r2SCAN+D3(BJ) gives HfSnSe2Te2 (space group C2/m) (+2% biaxial strain in the (100) plane) (remark: doubtful: this method may have relaxed the cell to another structure than the given one) a density of states within about 0.2 eV of the Fermi level of 0.396 states/eV per atom.
GW (G₀W₀@PBEsol) gives rhombohedral AlBN2 (space group R3m) ([1-100]–[0001] shear strain: +2.25%) a theoretical smallest direct gap of 5.122 eV.
MS0 gives K2TiNbO6 (space group Fm-3m) a density of states within about 0.2 eV of the Fermi level of 0.473 states/eV per atom.
DFT (r2SCAN) gives orthorhombic intermetallic Ca2Pd2Zn (space group Immm) a density of 5.610 g/cm³, a mean distance to the nearest neighbour of 2.751 Å, a lattice constant a of 4.237 Å, a lattice constant b of 5.732 Å, a lattice constant c of 8.736 Å and a mean distance from the Zn site to its 4 nearest neighbours of 2.574 Å.
hybrid DFT (HSE06) predicts that LuZnPO (space group R-3m) (-0.8% uniaxial strain along [1-100]) has a theoretical band gap of 1.71 eV.
r2SCAN+D3(BJ)-ATM gives RuIn3 (space group P42/mnm) a volume of 22.3 Å³ per atom.
DFT (r2SCAN) gives orthorhombic Ag3VS2Se2 (space group Cmm2) a volume of 27.9 Å³ per atom.
DFT (r2SCAN) predicts that MgCrTeO6 (space group P312) has a lowest optical phonon at the zone centre (negative if imaginary) of -62.56 cm⁻¹.
DFT (r2SCAN) gives orthorhombic intermetallic Cs4Cu3Ag (space group Pmm2) (remark: without LO-TO splitting) a highest zone-center phonon of 209 cm⁻¹.
bond-order (force field) predicts that zinc-blende CdSe (uniaxial [110] strain of -3%) has a lowest optical phonon at the zone centre (negative if imaginary) of 228.9 cm⁻¹.
PET-MAD-S 1.6 (machine-learned potential) gives MoO3 (space group P-421m) a volume of 14.2 Å³ per atom. In experiments on MoO3 (Pnma), the volume is 12.69 Å³/atom (diffraction).
DFT (PBEsol) gives Cs2Li4AsSb (space group Pmm2) (remark: doubtful) a hole mass (harmonic mean over directions) of 0.366 m_e.
DFT (PBEsol) gives cubic intermetallic NiGaSn (space group F-43m) a density of states within about 0.2 eV of the Fermi level of 0.351 states/eV per atom, a mean Fermi velocity of 9.379 10⁵ m/s, a shear modulus (Hill average) of 42.86 GPa, a Young's modulus (Hill average) of 113.0 GPa, an elastic constant C11 of 160.9 GPa and an elastic constant C12 of 75.21 GPa.
optB88-vdW gives rhombohedral intermetallic La4Sc (space group R-3m) (P = 2 GPa) a density of states within about 0.2 eV of the Fermi level of 1.501 states/eV per atom.
DFT (r2SCAN) predicts that trigonal Ga2Al4N5P (space group P3m1) has a volume of 12.0 Å³ per atom.
DFT (PBEsol) predicts that rhombohedral Mg3Au3Ge (magnesium gold germanide) (space group R-3m) has a bulk modulus of 80 GPa.